## ZrTiSnS6 (R3)
rev-vdW-DF2 results
volume per atom: 21.6 Å³ per atom

## Hg₇Se₆Te (R3m)
Stillinger-Weber (force field) results
volume per atom: 28.9 Å³ per atom

## MnCo₃Pt₂Ni₂ (P4̄m2)
r²SCAN results
volume per atom: 12.4 Å³ per atom

## PdNiSn₄ (P4/mmm)
r²SCAN results
volume per atom: 21.4 Å³ per atom

## GdAuGe (P6₃/mmc)
PET-OMat-S (machine-learned potential) results
volume per atom: 22.1 Å³ per atom

## C₂₄H₁₄N₂O₂Se₂ (P2₁/c)
LDA results
volume per atom: 9.6 Å³ per atom

## NaHCl₂ (Pnnm), ε_[010] = +3%, uniaxial
HSE06 results
volume per atom: 21.7 Å³ per atom

## Hf₅BSn₃ (P6₃/mcm)
SevenNet-0 (machine-learned potential) results
volume per atom: 20.1 Å³ per atom

## HgF (I4/mmm), pressure: 0.5 GPa
vdW-DF-cx results
volume per atom: 17.6 Å³ per atom
measured: HgF (I4/mmm) at ambient pressure: volume = 18.25 Å³/atom (diffraction)

## Mn2CrGeS6 (R3)
PBEsol results
volume per atom: 15.6 Å³ per atom

## V₄MnMo₃ (P4/mmm), P4/mmm ordering, 33% unlike pairs
PBEsol results
volume per atom: 13.4 Å³ per atom

## B19 TiAu
PBEsol results
volume per atom: 16.2 Å³ per atom
measured: TiAu (Pm-3m): volume = 17.23 Å³/atom (diffraction)

## Y₂ZnIn (Fm3̄m)
r²SCAN results
volume per atom: 24.7 Å³ per atom

## Nb2Mn3Co (R-3m)
PBEsol results
volume per atom: 12.5 Å³ per atom

## AgIn4 (R-3m)
MACE-MPA-0 (machine-learned potential) results
volume per atom: 25.0 Å³ per atom

## HfV5Cr2 (I4/mmm)
r²SCAN+rVV10 results
volume per atom: 13.6 Å³ per atom

## RbVN2 (Fd-3m)
PET-MAD-S 1.6 (machine-learned potential) results
volume per atom: 17.5 Å³ per atom

## ZrV₂N (P4/nmm)
HSE12s results
volume per atom: 12.8 Å³ per atom

## Y₃SiC (Pm3̄m)
rSCAN results
volume per atom: 22.0 Å³ per atom

## TlVF₈ (Amm2), ε_[001] = -1%, uniaxial
HSE06 results
volume per atom: 13.6 Å³ per atom

## Cs₂PoI₆ (Fm3̄m), +4.5% (110) biaxial strain
PET-MAD-S 1.6 (machine-learned potential) results
volume per atom: 50.7 Å³ per atom
measured: unstrained Cs2PoI6 (Fm-3m): volume = 45.52 Å³/atom (diffraction)

## Co₅Ni (Cmmm), ε_[100] = +0.8%, uniaxial
r²SCAN results
volume per atom: 10.8 Å³ per atom

## Zr₄Mo₃ (I4/mmm)
PET-OMat-S (machine-learned potential) results
volume per atom: 19.5 Å³ per atom

## Ag₂InGaSe₄ (P3̄m1)
PBEsol results
volume per atom: 25.4 Å³ per atom